Computed values

formula; symmetry; system; functional; remark; result; measured
ordered Ge0.5Si0.5O2 (100); Cmmm; 9.1 Å thick film; SCAN; -; electron affinity (EA) 5.0 eV; -
Al1 Ni1; R-3m; -; DFT (r2SCAN); -; density of states within about 0.4 eV of the Fermi energy 0.475 states/eV per atom; -
pyrite-type IrO2 (110); -; 3.4 Å thick film; DFT-PBEsol; -; surface energy γ 2.0 J m-2; -
TlSe-type TlInS2; I4/mcm; -; PET-OMAD-S (machine-learned potential); -; V/N 25 Å^3/atom; TlInS2 (P63/mmc): volume = 23.63 Å³/atom (diffraction)
SnTe; R-3m; sheet, 3 layers; DFT (LDA); -; electron affinity (EA) 4.2 eV; SnTe (cubic, Fm-3m): electron affinity = 4.5 eV (298 K)
ordered GeTe0.75Se0.25; -; two-dimensional crystal; DFT (LDA); -; E_f 0.0 eV/atom; -
Al5 N2 P3 (11-20); R3m; 7.2 Å thick film; DFT (r2SCAN); -; electron affinity (EA) 3.8 eV; -
Au1 Ni1 Sb2 (11-20); P-3m1; 6.3 Å thick film; optB88-vdW; doubtful; density of states within about 0.2 eV of the Fermi energy 0.604 states/eV per atom; -
1T-TiSe2; P-3m1; two-dimensional crystal, 4L; DFT (LDA); -; density of states within about 0.2 eV of the Fermi energy 0.313 states/eV per atom; -
Al1 B1 Ga1 P3; Imm2; -; HSE06@PBE; -; theoretical minimum direct band gap 1.571 eV; -
Ag1 Br2 Cl3 Li2 Na2; Imm2; -; PET-MAD-S 1.6 (machine-learned potential); -; E_f -1.7 eV/atom; -
rhombohedral LaAlO3; R-3c; Ge substituting for Al, 1 in 8; DFT-PBEsol; -; "unit-cell edge length a 5.352 Å; c 13.09 Å; mean distance between the dopant and its 6 nearest neighbours 1.880 Å; relative change in volume per atom 0.313 %"; -
orthorhombic SrZrO3 (100); Pnma; 11.8 Å thick film; rigid-ion Morse (force field); -; surface energy γ 1.9 J m-2; -
Zr2N2S; P63/mmc; (11-20) surface, 3.6 Å film; DFT (LDA); -; ionization potential (IP) 5.6 eV; -
ordered MgSe0.75Te0.25 (010); Cm; 4.3 Å thick film; DFT (LDA); -; electron affinity (EA) 3.3 eV; -
L10 PdPt; P4/mmm; neutral O interstitial, 32-atom cell; DFT-PBEsol; doubtful; density of states within about 0.4 eV of the Fermi energy 1.375 states/eV per atom; -
Sr6SiGeO2; Imm2; -; MACE-MPA-0+D3(BJ) (machine-learned potential); -; bulk modulus B 56 GPa; -
Cd1 Cu2 S2 Sn1 Te2; Fmm2; -; PBE+D3; -; theoretical energy gap 0.0 eV; -
rock-salt YN (110); -; 6.9 Å thick film; SCAN; doubtful: it includes the strain energy of another functional's geometry; surface energy γ 2.2 J m-2; -
CsCl-type IrAl (110); -; 10.6 Å thick film; DFT-PBE; -; WF 4.9 eV; -
CdZnSiO4; Imma; -; DFT-PBEsol; -; theoretical energy gap 1.6 eV; -
As1 Cl1 Ti1; P3m1; neutral vacant As site, (0001) biaxial strain ε = +1%, 27-atom cell, relative to the pure elements; SevenNet-l3i5 (machine-learned potential); doubtful: it includes the strain energy of another functional's geometry; defect formation enthalpy ΔH_f 0.4 eV; -
ordered ZnS0.75Se0.25 (010); Cm; 7.8 Å thick film; DFT (LDA); -; ionization potential (IP) 6.3 eV; -
Bi3 Ge2 Sb1 Te8; Pm; two-dimensional crystal, 2L; DFT (LDA); -; theoretical minimum direct band gap 0.503 eV; -
Ca1 H3 Ni1; R-3m; substitutional Cd impurity at the Ca site, 1 of 7 replaced; revTPSS; doubtful: it includes the strain energy of another functional's geometry; energy of substitution 2.9 eV; -
1T-SnS2; -; two-dimensional crystal, 4L; r2SCAN+rVV10; -; electron affinity (EA) 5.2 eV; SnS2 (P-3m1): electron affinity = 4.2 eV
Cd1 P2 Sn1; R3m; -; MACE-MPA-0 (machine-learned potential); -; elastic modulus C44 13.33 GPa; -
B2 N1 P1; P4/mmm; -; DFT (LDA); doubtful: the cell and its end members may not have kept one structure; mixing energy relative to BP and BN in the Fm-3m structure 576.2 meV per atom; -
Al2 N1 P1; C222; with +0.8% equibiaxial strain parallel to (110) in the ordered crystal's frame; optB86b-vdW; doubtful; density of states within about 0.4 eV of the Fermi energy 0.074 states/eV per atom; -
Ag1 Ir1 Te4 (010); P2_1/c; 6.6 Å thick film; DFT-PBEsol; -; electron affinity (EA) 4.5 eV; -
rock-salt CeTe (001); -; 12.5 Å thick film; DFT-PBEsol; -; theoretical energy gap 0.0 eV; -
ordered Ta0.5Nb0.5C; R-3m; neutral Ta-on-Nb antisite, 28-atom host supercell; DFT (r2SCAN); -; "mean outward NN displacement Δr around the defect -0.021 Å; largest host-atom relaxation distance 0.023 Å"; -